Computed values

Q: What does r²SCAN give for HgZn3Se4 (R3m) (remark: without LO-TO splitting)?
A: The ω_max(Γ) is 233 cm-1.

Q: What does r²SCAN give for ZnAu (P-3m1) (3 + 3 superlattice)?
A: The density ρ is 13.59 g cm⁻³, the avg. NN distance rNN is 2.709 angstrom, the lattice parameter a is 2.876 angstrom, the c-axis length is 13.42 angstrom, the mean Au–neighbor distance (12 nearest neighbors) is 2.891 angstrom and the mean Zn–neighbor distance (12 nearest neighbors) is 2.773 angstrom.

Q: What does r²SCAN give for rhombohedral AlC2CsO6 (No. 148)?
A: The E_form is -2.1 eV atom⁻¹.

Task: estimate the r²SCAN result for andalusite (Al2O5Si).
Answer: lattice parameter a 7.791 angstrom, unit-cell edge length b 7.897 angstrom, c-axis length 5.558 angstrom, density ρ 3.148 g cm⁻³, avg. NN distance rNN 1.700 angstrom and mean Al–neighbor distance (5 nearest neighbors) 1.870 angstrom
In experiments on it, a = 7.792, b = 7.896, c = 5.553 Å (back-reflection Weissenberg X-ray, on the paper's own axes) and the density is 3.16 g/cm³ (andalusite, specific gravity of mineral).